Computed values

## Co$_2$Gd$_2$GeSi$_5$ (Amm2)
optB88-vdW+U results
density of electronic states g(E) within roughly 0.2 eV on either side of the Fermi level: 0.300 states/eV per atom
spin polarisation in the vicinity of the Fermi level: 3.21 %
largest local magnetic moment (spin contribution): 6.880 μ_B

## Fe3PtB2 (Fmm2)
optB86b-vdW results
remark: doubtful: it includes the strain energy of another functional's geometry
ΔH$_f$: -0.20 eV/atom

## FNa$_3$Te (Pm$\bar{3}$m), -2.4% biaxial strain in the (001) plane
PBEsol results
remark: without LO-TO splitting
highest phonon wavenumber at q = 0 (without LO–TO splitting): 296 cm⁻¹

## Cu4SnGeS6 (Cm), +3% biaxial strain in the (100) plane
PET-OMat-S (machine-learned potential) results
average volume per atom: 20.4 Å3/atom

## GeMgMn (P4/nmm)
r2SCAN results
density of electronic states g(E) within roughly 0.4 eV on either side of the Fermi level: 0.486 states/eV per atom
spin polarisation in the vicinity of the Fermi level: -17.46 %
maximum phonon frequency at Γ (simulation cell): 250.3 cm⁻¹
largest local magnetic moment (spin contribution): 3.641 μ_B
lab value: ordered moment 3.3 μB (powder, for Mn, 2 K, neutron diffraction)

## Cu$_4$S$_3$Se$_5$Si$_2$Zn$_2$ (P1)
r2SCAN+rVV10+SOC results
remark: doubtful: it includes the strain energy of another functional's geometry
mixing enthalpy with respect to Pmn21 Cu$_2$ZnSiS$_4$ and Pmn21 Cu$_2$ZnSiSe$_4$: 1.881 meV atom⁻¹

## Heusler alloy GeRu$_2$Ti
PBEsol results
lowest zone-center optical phonon frequency (negative if imaginary): 209.5 cm⁻¹

## HfTiSe4 (P2/m), at 1 GPa
vdW-DF2 results
remark: doubtful: so small a gap may close between the k-points
calculated energy gap: 0.06 eV